At the DFT-PBEsol level, KNb3O8 (Cmcm) shows a formation energy of -2.68 eV/atom. At the LC-ωPBE level, cubic silicon nitride (using the r²SCAN-relaxed structure) shows a calculated least direct gap of 10.19 eV. In experiments on it, the band gap is 4.8 eV (c (cubic)). According to DFT (LDA), silver tungstate (Pnn2) (remark: the highest of several in any direction) has a LO phonon at Γ of 886 cm⁻¹. According to LAK, Ba2GdInTe5 (Cmc21) has a spin moment of Gd of 7.04 μB. At the r2SCAN+rVV10 level, rock-salt manganese sulfide shows a cohesive energy of 4.36 eV per atom. When it is measured, the cohesive energy is 4.03 eV per atom. According to revPBE, SrMn2As2 (P-3m1) has a formation energy of -0.59 eV/atom. According to MS2, manganese(II,III) oxide (I4<sub>1</sub>/amd) (remark: without LO-TO splitting) has a highest zone-center phonon of 635 cm-1. As measured, it has a highest zone-centre phonon of 660 cm⁻¹ (tetragonal spinel, single crystal, 300 K, Raman scattering). At the vdW-DF-cx level, trirutile cobalt antimonate shows a formation energy of -1.32 eV/atom. At the PBE0 level, rock-salt SrSe (Fm-3m) shows a static dielectric constant of 10.6. Measurements on it find a static permittivity of 8.5. At the DFT-r2SCAN level, AuI (P42/ncm) shows a volume of 34.3 Å³/atom. Measurements on it find a volume of 32.48 Å³/atom (diffraction). At the DFT-r2SCAN level, CdNa<sub>2</sub>Ge<sub>2</sub>Se<sub>6</sub> (Cc) shows a lattice constant a of 7.643 Å, a lattice constant b of 13.283 Å, a lattice constant c of 12.216 Å and a cell angle β of 98.58 degrees. At the vdW-DF-cx level, Ga<sub>3</sub>Nd<sub>3</sub>Ge<sub>2</sub>O<sub>10</sub>S<sub>3</sub> (P-62c) (remark: 4f levels left out) shows a calculated band gap of 3.10 eV. According to r2SCANh, FeLa<sub>4</sub>Sb<sub>2</sub>S<sub>10</sub> (Pbcm) has a lattice constant a of 15.086 Å, a lattice constant b of 7.670 Å and a lattice constant c of 13.402 Å. Experiment gives FeLa4Sb2S10 (Pbcm) a = 15.066, b = 7.59, c = 13.341 Å (293 K, diffraction, on the paper's own axes). At the vdW-DF3-opt2 level, AlHfAu<sub>2</sub> (Fm-3m) shows a lattice constant a of 6.572 Å. Experiment gives it a = 6.55 Å (Cu2AlMn type, from two-phase alloy of this nominal composition, X-ray powder diffraction). According to MS2, Ru<sub>2</sub>USi<sub>2</sub> (I4/mmm) has a formation energy of -0.55 eV/atom. At the G₀W₀@HSE06 level, Tl2Te3 (Cc) (on the r2SCAN+rVV10 structure) shows a calculated band gap of 0.80 eV. Experimentally, Tl2Te3 (C2/c) has a band gap of 0.7 eV (single crystal, conductivity and Hall effect). According to revTPSS, hcp Ho (P63/mmc) (remark: 4f moments left out) has a spin moment of Ho of 0.00 μB. Experiment gives Ho (P63/mmc) an ordered moment of 9.5 μB (hexagonal, for Ho, neutron diffraction). According to revPBE+D3, rutile-type manganese(II) fluoride (remark: D3 may have made this false) has a formation energy of -2.37 eV/atom. Experimentally, it has a formation enthalpy of -189 kcal/mol (single crystal, 298 K). According to OFR2, SnGa<sub>4</sub>Se<sub>7</sub> (Pc) has a formation energy of -0.60 eV/atom. At the r2SCAN+rVV10 level, B2 YIr (Pm-3m) shows a volume of 19.7 Å³/atom. In experiments on it, the volume is 19.65 Å³/atom (diffraction). According to RPBE, Pd<sub>2</sub>EuSi<sub>2</sub> (I4/mmm) has a volume of 18.5 Å³/atom. At the revPBE+D3 level, GdK<sub>3</sub>F<sub>6</sub> (P2<sub>1</sub>/c) shows a magnetic moment of 0.70 μB/atom. According to DFT-r2SCAN, monoclinic CuO (C2/c) has a formation energy of -0.76 eV/atom. As measured, it has a formation enthalpy of -157.3 kJ/mol (tenorite, 298 K). According to PBE+U, cobalt phosphorus trisulfide (C2/m) (remark: in its own antiferromagnetic order) has a magnetic moment of 0.00 μB/atom. According to r2SCAN+D4, ZrB12 (Fm-3m) has an elastic constant C33 of 456 GPa, an elastic constant C44 of 272 GPa and an elastic constant C66 of 272 GPa. In experiments on ZrB12 (Fm-3m), the C44 is 265 GPa (low-temperature measurement). At the LAK level, chalcopyrite CuAlSe2 (I-42d) shows a calculated least direct gap of 1.68 eV. As measured, it has a band gap of 2.67 eV (direct). At the PBE0 level, Sn<sub>2</sub>LiAs<sub>2</sub> (R-3m) shows a lattice constant a of 3.968 Å and a lattice constant c of 26.147 Å. According to DFT-HSE06, InKSe<sub>2</sub> (C2/c) has a formation energy of -1.04 eV/atom. According to DFT-PBE, CsCl-type cesium iodide has an elastic constant C33 of 21.2 GPa, an elastic constant C44 of 4.1 GPa and an elastic constant C66 of 4.1 GPa. In experiments on it, the C44 is 6.3 GPa (293 K). At the r2SCAN+U+rVV10 level, cubic perovskite thallium manganese chloride shows a lattice constant a of 4.989 Å. Experiment gives it a = 5.025 Å (X-ray powder photographs). According to r2SCAN+rVV10, Na<sub>3</sub>Li(SO<sub>4</sub>)<sub>2</sub>·6H<sub>2</sub>O (R3c) has a lattice constant a of 8.307 Å and a lattice constant c of 29.801 Å. Experiment gives Na3Li(SO4)2·6H2O (R3c) a = 8.44, c = 30.19 Å. At the rVV10 level, full-Heusler MnRu<sub>2</sub>Ge shows a formation energy of -0.19 eV/atom.